Calculated properties

* Li2AuBi (F-43m): WC electronic density of states near the Fermi level (within about 0.2 eV) 0.124 states/eV per atom
* GaSb (P4/mmm, No. 123), P = 1.5 GPa: DFT (PBEsol) electronic density of states near the Fermi level (within about 0.2 eV) 0.459 states/eV per atom
* CoRhAs (P-62m, No. 189): PET-OMat-S (machine-learned potential) elastic constant C11 101.7 GPa, elastic constant C12 340.2 GPa, elastic constant C13 118.1 GPa, elastic constant C33 187.1 GPa, elastic constant C44 61.31 GPa
* Ni2AuAlSb2 (R3m), -2.4% biaxial strain in the (0001) plane: DFT (PBEsol) volume per atom 17 Å3/atom
* HfGeSi2O8 (P3m1, No. 156): r2SCAN meta-GGA theoretical lowest direct bandgap 4.778 eV
* CaH2O2, sheet, on the lattice of CdH2O2: DFT (PBEsol) electron effective mass m* 0.75 mₑ
* Sn3As4 (P6_3/m, No. 176): PET-MAD-S 1.6 (machine-learned potential) elastic constant C44 13.20 GPa
* Al2PSb (R3m, No. 160), P = 8 GPa: SevenNet-l3i5+D3(BJ) (machine-learned potential) minimum optical phonon frequency ω_min at the Γ point (imaginary modes negative) 43.33 cm⁻¹
* In2CO (R3m): SevenNet-l3i5 (machine-learned potential) formation enthalpy -0.2 eV per atom
* HfMoN2 (Imm2, No. 44), ε_[100] = -1.5%, uniaxial: PET-OMat-S (machine-learned potential) volume per atom 11 Å3/atom
* CoAgGa2 (Amm2): DFT-LDA electronic density of states near the Fermi level (within about 0.2 eV) 0.492 states/eV per atom, mean Fermi speed 5.359 10⁵ m/s
* tetragonal BiFeO3: rSCAN largest local spin magnetic moment μ_spin 3.927 Bohr magnetons; vs experimental value: BiFeO3 (R3c): ordered moment 3.9 μB (for Fe, give or take 0.2, including the spin that spreads onto neighbouring oxygen, at 5 K, by inelastic neutron scattering, on a single crystal)